sulfur (S) (space group P3_121, No. 152); r2SCAN (remark: doubtful: it relaxed to a cell whose proportions differ from the given one's by over 8%); atomic volume 28 Å³ per atom [lab value: S (Fddd): volume 25.76 Å³/atom (298 K, diffraction)]
FeMnPt2 (space group Pmmm, No. 47); PBE; atomic volume 14 Å³ per atom
WC-type tantalum nitride, -1.2% isotropic strain within the (0001) plane; MACE-MPA-0 (machine-learned potential); atomic volume 11 Å³ per atom [lab value: unstrained TaN (P-6m2): volume 10.78 Å³/atom (diffraction)]
MoRh9 (space group P-6m2, No. 187); PBEsol; atomic volume 14 Å³ per atom
Hf4CSb4 (space group I4/mmm); PET-OMat-S (machine-learned potential); atomic volume 31 Å³ per atom
CoCu (space group R-3m, No. 166); MACE-MPA-0 (machine-learned potential); atomic volume 11 Å³ per atom
zirconium germanate (ZrGeO4) (space group P-4m2, No. 115); PBEsol; atomic volume 11 Å³ per atom [lab value: ZrGeO4 (I41/a): volume 10.41 Å³/atom (diffraction)]
AlGaNP (space group Pmc2_1, No. 26), -0.75% isotropic strain within the (001) plane; SevenNet-l3i5 (machine-learned potential); atomic volume 15 Å³ per atom
GeSi4 (space group Cm); GFN1-xTB (tight binding); atomic volume 22 Å³ per atom
Mo2O12ReW (space group I4mm, No. 107), +2.4% uniaxial strain parallel to [001]; PBEsol; atomic volume 14 Å³ per atom
lanthanum scandate (LaScO3) (space group P3m1, No. 156); SCAN; atomic volume 14 Å³ per atom [lab value: LaScO3 (Pnma): volume 13.31 Å³/atom (diffraction)]
N2NbRu (space group P-6, No. 174); PET-OMat-S (machine-learned potential); atomic volume 11 Å³ per atom
cobalt(II) fluoride (CoF2) (space group P4_2/mnm, No. 136); SevenNet-l3i5 (machine-learned potential); atomic volume 12 Å³ per atom [lab value: volume 11.69 Å³/atom (diffraction)]
calcium oxide (CaO), under 9 GPa pressure; PBE+D3 (remark: doubtful); atomic volume 13 Å³ per atom [lab value: CaO (Fm-3m) at ambient pressure: volume 13.95 Å³/atom (298 K, diffraction)]
Na2TaNbO6 (space group P4/mmm), -4.5% uniaxial strain along [100]; PBEsol; atomic volume 12 Å³ per atom
Mg2SSe3Sn2 (space group I4/mmm, No. 139), under 1 GPa pressure; PET-OMAD-S (machine-learned potential); atomic volume 23 Å³ per atom